{"formula": "PtNO2F6", "sg": "Cmmm, No. 65", "case": "at 1.5 GPa", "xc": "optB86b-vdW", "magnetic moment per atom [Bohr magnetons per atom]": 0.1}
{"formula": "VCa5O6", "sg": "C2/m, No. 12", "case": "uniaxial [010] strain of -2%", "xc": "r²SCAN+D3(BJ)", "remark": "not the ground state", "magnetic moment per atom [Bohr magnetons per atom]": 0.2}
{"formula": "RuNaF6", "sg": "R-3, No. 148", "case": "ε_biax = +1% in the (0001) plane, all other strains zero", "xc": "r²SCAN+rVV10", "magnetic moment per atom [Bohr magnetons per atom]": 0.4}
{"formula": "CoFeCrGe", "sg": "F-43m, No. 216", "xc": "r²SCAN", "remark": "doubtful: the cells may be in different spin or electronic states, so their differences needn't come from the stated change", "magnetic moment per atom [Bohr magnetons per atom]": 1.6, "measured": "saturation moment per atom 0.7625 μB (polycrystal, 1.8 K, VSM)"}
{"formula": "MnBaK2Br6", "sg": "P-3m1, No. 164", "xc": "HSE06", "magnetic moment per atom [Bohr magnetons per atom]": 0.5}
{"formula": "Mg5TiGa2", "sg": "C222", "xc": "HSE06", "magnetic moment per atom [Bohr magnetons per atom]": 0.3}
{"formula": "Fe3Ni2", "sg": "Immm, No. 71", "xc": "rev-vdW-DF2", "magnetic moment per atom [Bohr magnetons per atom]": 1.7, "measured": "Fe0.6Ni0.4 (alloy, Fm-3m): saturation moment per atom 1.82 μB"}
{"formula": "Rh2FeTi3", "sg": "P4/mmm, No. 123", "case": "using the Zr3FeRh2 cell parameters", "xc": "vdW-DF2", "remark": "doubtful", "magnetic moment per atom [Bohr magnetons per atom]": 0.1}